{"compound": "Ni2Ga2Al", "space_group": "P-3m1", "system": "+0.5% biaxial strain in the (0001) plane", "method": "optB86b-vdW", "density of states within about 0.2 eV of the Fermi energy [states/eV per atom]": 0.277, "strain energy per atom [meV atom⁻¹]": 0.532, "half-trace of the in-plane stress tensor (compression negative) [GPa]": 1.460}
{"compound": "cubic Al4N3P", "space_group": "Pm-3m", "method": "PET-OMat-S (machine-learned potential)", "remark": "doubtful: the cell and its end members may not have kept one structure", "AlN–AlP mixing energy (Fm-3m endmembers as reference) [meV atom⁻¹]": 531.1}
{"compound": "hexagonal Fe3Zn", "space_group": "P-6m2", "method": "MVS", "density of states within about 0.2 eV of the Fermi energy [states/eV per atom]": 0.830, "Fermi velocity averaged over the Fermi surface [10⁵ m/s]": 2.748}
{"compound": "triclinic Hg2S3SeSi", "space_group": "P1", "method": "HSE06", "ΔEf [eV atom⁻¹]": -0.44}
{"compound": "YTiIr2", "space_group": "P4/mmm", "method": "r²SCAN+D3(BJ)", "bulk resistivity × MFP, basal plane [10⁻¹⁶ Ω m²]": 14.16, "ρλ along the c-axis [10⁻¹⁶ Ω m²]": 8.239}
{"compound": "CdSnAsSb", "space_group": "R3m", "system": "+4.5% uniaxial strain along [0001], other dimensions held", "method": "PBEsol+D3(BJ)", "calculated VBM–CBM gap [eV]": 0.00}
{"compound": "trigonal N3RuZr2", "space_group": "P-3m1", "method": "PBEsol", "mean atomic volume [Å³/atom]": 10.9}
{"compound": "AgAlO2", "space_group": "I-42d", "method": "r2SCAN", "calculated VBM–CBM gap [eV]": 1.17, "observed": "AgAlO2 (Pna21): band gap 2.95 eV (powder)"}
{"compound": "orthorhombic Ba3O7Sr4", "space_group": "Immm", "system": "uniaxially strained by -1.2% along [001]", "method": "r2SCAN", "lowest zone-center optical phonon frequency (negative if imaginary) [cm^-1]": 57.27, "mean clamped-ion dielectric constant": 3.704, "direction-averaged n(0)": 1.925}
{"compound": "Au4CaSb2", "space_group": "R-3m", "method": "PET-OMAD-S (machine-learned potential)", "GH [GPa]": 5.84, "VRH Young's modulus [GPa]": 17.00, "elastic constant C11 [GPa]": 103.8, "elastic constant C12 [GPa]": 85.15, "elastic constant C13 [GPa]": 36.88, "elastic constant C33 [GPa]": 81.70}
{"compound": "rhombohedral gallium(III) antimonide", "space_group": "R-3m", "method": "LDA", "ΔEf [eV atom⁻¹]": -0.06, "observed": "GaSb (F-43m): formation enthalpy -42 kJ/mol, or -0.22 eV/atom (298 K, thermochemical tables)"}
{"compound": "tetragonal Al6As5P", "space_group": "P-4m2", "method": "PET-MAD-S 1.6 (machine-learned potential)", "remark": "without LO-TO splitting", "maximum zone-center phonon frequency (no LO-TO splitting) [cm^-1]": 442}
{"compound": "cubic FeNbRuSc", "space_group": "F-43m", "method": "HSE06", "calculated VBM–CBM gap [eV]": 0.00}
{"compound": "cubic CoSiSn", "space_group": "F-43m", "method": "N12", "mean atomic volume [Å³/atom]": 15.6}
{"compound": "trigonal Mn2S6Zr", "space_group": "P-3m1", "method": "r2SCAN", "remark": "doubtful: the gap is so narrow that the bands may be crossed or inverted", "calculated VBM–CBM gap [eV]": 0.06}
{"compound": "SrIBr", "space_group": "Pnma", "method": "PET-OMat-S (machine-learned potential)", "mean atomic volume [Å³/atom]": 34.5}
{"compound": "LaInSe2", "space_group": "R3m", "method": "SevenNet-l3i5 (machine-learned potential)", "elastic constant C11 [GPa]": 47.64, "elastic constant C12 [GPa]": 25.21, "elastic constant C13 [GPa]": 14.82, "elastic constant C33 [GPa]": 28.71, "elastic constant C44 [GPa]": -0.23}
{"compound": "rhombohedral Mo2Ti3", "space_group": "R-3m", "system": "ε_biax = +2% in the (0001) plane, all other strains zero", "method": "optB88-vdW", "density of states within about 0.2 eV of the Fermi energy [states/eV per atom]": 1.346, "strain energy per atom [meV atom⁻¹]": 13.68, "half-trace of the in-plane stress tensor (compression negative) [GPa]": 6.681}
{"compound": "zinc-blende ZnS", "system": "(111) plane strained biaxially by +0.5%", "method": "Stillinger-Weber (force field)", "mean atomic volume [Å³/atom]": 19.8, "observed": "unstrained ZnS (F-43m): volume 19.09 Å³/atom (diffraction)"}
{"compound": "orthorhombic AlBNP", "space_group": "Pmm2", "system": "uniaxially strained by +1.2% along [001]", "method": "rSCAN", "density of states within about 0.2 eV of the Fermi energy [states/eV per atom]": 0.159, "Fermi velocity averaged over the Fermi surface [10⁵ m/s]": 8.539}
{"compound": "YCuSe2", "space_group": "C2/m", "method": "PET-OMAD-S (machine-learned potential)", "mean atomic volume [Å³/atom]": 22.2}
{"compound": "In3Al2P2As3", "space_group": "R3m", "system": "+0.5% biaxial strain in the (0001) plane", "method": "B3LYP", "mean atomic volume [Å³/atom]": 26.3}
{"compound": "orthorhombic Cd2Mg2S3Se", "space_group": "Pmm2", "method": "r²SCAN0", "remark": "doubtful: it includes the strain energy of another functional's geometry", "MgCdS2–MgCdSe2 mixing energy (Pmmn endmembers as reference) [meV atom⁻¹]": 12.79}
{"compound": "famatinite In0.25Ga0.75As", "method": "GW (G₀W₀@r²SCAN)", "calculated VBM–CBM gap [eV]": 1.06, "observed": "In0.25Ga0.75As (alloy, F-43m): band gap 1.18 eV (film, strained on GaAs, optical measurement)"}
{"compound": "rhombohedral ordered Cd0.75Zn0.25Te", "space_group": "R3m", "method": "r²SCAN+SOC", "remark": "doubtful: it includes the strain energy of another functional's geometry", "ΔEf [eV atom⁻¹]": -0.54}
{"compound": "Y2S2BrI", "space_group": "Pmm2", "method": "rVV10", "calculated VBM–CBM gap [eV]": 2.51}
{"compound": "tetragonal K2O4RbRe", "space_group": "I-4", "system": "(001) plane strained biaxially by -1.6%", "method": "LDA", "calculated direct band gap [eV]": 1.989}
{"compound": "tetragonal C3Hf2Ti2", "space_group": "I4/mmm", "system": "constrained to the Hf2Mo2C3 lattice", "method": "r2SCAN", "phonon-induced electrical resistivity parallel to the basal plane at 300 K [μΩ-cm]": 54.59, "c-axis electron-phonon resistivity at 300 K [μΩ-cm]": 43.74, "electron-phonon coupling strength λ": 0.353, "electron mean free path (EMFP) at 300 K [nm]": 5.400}
{"compound": "monoclinic AlAsIn4N2Sb2", "space_group": "Cm", "method": "PET-OMat-S (machine-learned potential)", "bulk modulus K [GPa]": 61}
{"compound": "tetragonal CaH4KRb", "space_group": "I4mm", "method": "LDA", "bulk modulus K [GPa]": 26}
{"compound": "tetragonal HfNi2Si2", "space_group": "I4/mmm", "system": "at 20 GPa", "method": "r2SCAN", "mean atomic volume [Å³/atom]": 12.2}
{"compound": "orthorhombic PtSSe", "space_group": "Pmn2_1", "method": "rVV10", "lowest zone-center optical phonon frequency (negative if imaginary) [cm^-1]": 24.68}